{"formula": "rhombohedral VHf2S6", "sg": "R-3", "case": "at 2 GPa", "xc": "r2SCAN+D3(BJ)", "remark": "doubtful", "extinction coefficient κ (λ = 589 nm)": 1.215}
{"formula": "trigonal PtTlAsO6", "sg": "P312", "xc": "HSE06 hybrid DFT", "calculated lowest direct band-gap energy E_dir [eV]": 2.010}
{"formula": "tetragonal InAg4Ba2Si3", "sg": "P-4m2", "xc": "r2SCAN meta-GGA", "average volume per atom [Å³ per atom]": 23.0}
{"formula": "trigonal BeSe", "sg": "P-3m1", "case": "on the lattice of BeS", "xc": "M06-SX", "CBM effective mass [m_e]": 0.44}
{"formula": "rhombohedral HgP2", "sg": "R3m", "xc": "RPA@r2SCAN", "formation enthalpy [eV/atom]": 0.04}
{"formula": "tetragonal ZnSe", "sg": "P4_2/mnm", "case": "-0.75% biaxial strain in the (100) plane", "xc": "MACE-MPA-0 (machine-learned potential)", "average volume per atom [Å³ per atom]": 24.9, "expt.": "unstrained ZnSe (F-43m): volume = 22.76 Å³/atom (diffraction)"}
{"formula": "cubic AlPtTa6", "sg": "Pm-3", "case": "on the lattice of V6PtAl", "xc": "v2-sregTM", "average DOS within approximately ±0.2 eV of the Fermi level [states/eV per atom]": 1.091}
{"formula": "tetragonal Cr4Mo2NbZrC4", "sg": "I4mm", "case": "at 5 GPa", "xc": "HISS", "average DOS within approximately ±0.4 eV of the Fermi level [states/eV per atom]": 0.417}
{"formula": "Ni3Zn3Ga2", "sg": "Pmmm", "xc": "HSE06 hybrid DFT", "formation enthalpy [eV/atom]": -0.26}
{"formula": "rhombohedral Ir4AgPt2Ru", "sg": "R-3m", "xc": "r2SCAN meta-GGA", "formation enthalpy [eV/atom]": 0.50}
{"formula": "tetragonal TiAlAgSe4", "sg": "I-4", "xc": "DFT (PBEsol)", "formation enthalpy [eV/atom]": -0.67}
{"formula": "hexagonal Mg3Co2Y", "sg": "P6/mmm", "xc": "r2SCAN+SOC", "average DOS within approximately ±0.2 eV of the Fermi level [states/eV per atom]": 0.688, "maximum local spin moment [μB]": 1.714, "magnitude of the largest atomic orbital magnetic moment [μB]": 0.192}
{"formula": "PdAl3Bi3", "sg": "I4mm", "xc": "DFT-LDA", "remark": "doubtful: it includes the strain energy of another functional's geometry", "formation enthalpy [eV/atom]": -0.07}
{"formula": "MgCd2Hg2Te5", "sg": "I-4m2", "case": "+2% uniaxial strain along [001]", "xc": "PET-MAD-S 1.6 (machine-learned potential)", "elastic strain energy [meV/atom]": 0.838, "σ (uniaxial, tension positive) [GPa]": 0.406}
{"formula": "tetragonal Ca2Cs2PAs", "sg": "I-4m2", "xc": "BEEF-vdW", "remark": "doubtful", "hole effective mass m_h* harmonically averaged over directions [m_e]": 1.282}
{"formula": "rhombohedral NiTi3S6", "sg": "R-3", "case": "+3% uniaxial strain along [1-100]", "xc": "GFN1-xTB (tight binding)", "remark": "doubtful: it relaxed to a cell whose proportions differ from the given one's by over 8%", "calculated electronic band gap [eV]": 0.00, "expt.": "unstrained Ni0.3333TiS2 (alloy): band gap = 0 eV (a metal, no gap)"}
{"formula": "hexagonal ZnAuPt2Ba4", "sg": "P-6m2", "xc": "WC", "average DOS within approximately ±0.2 eV of the Fermi level [states/eV per atom]": 0.646}
{"formula": "rhombohedral Ga4NiRu2Y", "sg": "R-3m", "case": "on the lattice of YCo2NiGa4", "xc": "r2SCAN+rVV10", "average DOS within approximately ±0.2 eV of the Fermi level [states/eV per atom]": 0.448}
{"formula": "rhombohedral ZnPd2MnSc4", "sg": "R-3m", "xc": "PET-OMat-S (machine-learned potential)", "elastic constant C44 [GPa]": 32.06, "ν_VRH": 0.329, "longitudinal sound velocity v_l (polycrystalline) [km/s]": 4.695, "shear sound speed (polycrystalline) [km/s]": 2.372, "Debye temperature from elastic wave velocities [K]": 303.9}
{"formula": "Sb4Te3", "sg": "R-3m", "xc": "rev-vdW-DF2", "formation enthalpy [eV/atom]": -0.09}
{"formula": "trigonal GaZnNi4Hf2", "sg": "P-3m1", "xc": "mBEEF", "remark": "doubtful: it includes the strain energy of another functional's geometry", "formation enthalpy [eV/atom]": -0.57}
{"formula": "rhombohedral Al2V5C3", "sg": "R-3m", "xc": "SevenNet-l3i5 (machine-learned potential)", "elastic constant C44 [GPa]": 64.72, "ν_VRH": 0.332, "longitudinal sound velocity v_l (polycrystalline) [km/s]": 7.179, "shear sound speed (polycrystalline) [km/s]": 3.602, "Debye temperature from elastic wave velocities [K]": 533.0}
{"formula": "orthorhombic Ga2V", "sg": "Fddd", "xc": "rMS-RPBEl", "remark": "doubtful: it includes the strain energy of another functional's geometry", "formation enthalpy [eV/atom]": -0.09}
{"formula": "tetragonal BiLuBa2O6", "sg": "P4/mmm", "case": "P4/mmm order with 33% unlike pairs", "xc": "HSE06 hybrid DFT", "calculated electronic band gap [eV]": 0.00}